First-principles data

DFT-r2SCAN run on ZnTiNb₂O₈ (P2, No. 3), Al_Zn center, on 1 of 4 sublattice sites finished: lattice constant a = 4.683 Å, lattice constant b = 5.648 Å, lattice constant c = 4.951 Å, mean distance from the doped site to its 4 nearest neighbours = 1.915 Å, change in volume per atom = -1.165 %
DFT-r2SCAN run on Bi4O7 (P-1) finished: lattice constant a = 6.765 Å, lattice constant b = 6.991 Å, lattice constant c = 7.826 Å, density = 9.154 g/cm³, mean distance to the nearest neighbour = 2.139 Å, mean distance from Bi to its 3 nearest neighbours = 2.189 Å [lab value: a = 6.725, b = 6.995, c = 7.796 Å (295 K, synchrotron and neutron powder diffraction, on the paper's own axes)]
DFT-r2SCAN run on half-Heusler LiGaSi finished: lattice constant a = 5.830 Å [lab value: a = 6.091 Å (diffraction)]
DFT-r2SCAN run on Zr₂MoSi₆ (C222, No. 21) finished: lattice constant a = 4.850 Å, lattice constant b = 8.536 Å, lattice constant c = 6.696 Å